[GFN1-xTB (tight binding)] In2Ga5AlN8 (P3m1), +0.8% equibiaxial strain in (0001): mean atomic volume = 14 A^3/atom
[PBE] ScTaO4 (I4_1md): mean atomic volume = 12 A^3/atom
[rigid-ion Morse (force field)] Ca2ZrSnO6 (P4/mmm): mean atomic volume = 14 A^3/atom
[PBE+D3(BJ)] Sn3ZnO4 (Pmm2), -2.25% biaxial strain in the (001) plane: mean atomic volume = 17 A^3/atom
[PET-OMat-S+D3(BJ) (machine-learned potential)] TaNbO5 (I4mm): mean atomic volume = 19 A^3/atom
[GFN1-xTB (tight binding)] SiGe (R3m): mean atomic volume = 23 A^3/atom
[PET-MAD-S 1.6 (machine-learned potential)] GaY2BP4 (Pm): mean atomic volume = 20 A^3/atom
[r2SCAN] Ti3MoN2 (Imm2), uniaxially strained by -1.5% along [001]: mean atomic volume = 12 A^3/atom
[r2SCAN] ZrBeSi (P6_3/mmc), -0.75% equibiaxial strain in (10-10): mean atomic volume = 14 A^3/atom
[PBE+D3(BJ)] SnBi2Sb2Te7 (P-3m1), at 0.5 GPa: mean atomic volume = 32 A^3/atom
[r2SCAN] ZrTaNb2N4 (Pmm2), -3% biaxial strain in the (001) plane: mean atomic volume = 11 A^3/atom
[PBE] Zn3PbSSe2Te (Pm): mean atomic volume = 28 A^3/atom
[PBE] Cd2SnCuO4 (P4mm): mean atomic volume = 15 A^3/atom
[PW91] ZrNbN2 (R-3m): mean atomic volume = 11 A^3/atom
[MACE-MPA-0 (machine-learned potential)] monoclinic CuF2, uniaxially strained by -4.5% along [001] (remark: not the ground state): mean atomic volume = 12 A^3/atom [experiment: unstrained CuF2 (P21/c): volume 11.45 Å³/atom (diffraction)]
[PBE] InAlP2 (P3m1), +0.5% biaxial strain in the (0001) plane: mean atomic volume = 24 A^3/atom
[PBE] HfMoN2 (P-6m2), +2% biaxial strain in the (0001) plane: mean atomic volume = 11 A^3/atom
[LDA] In2GaAl2N5 (R3m): mean atomic volume = 12 A^3/atom
[PBE] CaZnPt3O8 (R3m): mean atomic volume = 13 A^3/atom
[r2SCAN] Mo6SbS8 (R-3), +3% equibiaxial strain in (0001): mean atomic volume = 19 A^3/atom
[PBE+D3(BJ)] Sb2S3 (C2/c), at 2 GPa: mean atomic volume = 22 A^3/atom [experiment: Sb2S3 (Pnma) at ambient pressure: volume 24.30 Å³/atom (diffraction)]
[r2SCAN] Cd3S2Te (P-3m1): mean atomic volume = 23 A^3/atom
[PBEsol] Li7Mn4CoO12 (C2), +1% biaxial strain in the (001) plane (remark: not the ground state): mean atomic volume = 8 A^3/atom
[PBE] ZrTiV2Si4 (Pmm2): mean atomic volume = 15 A^3/atom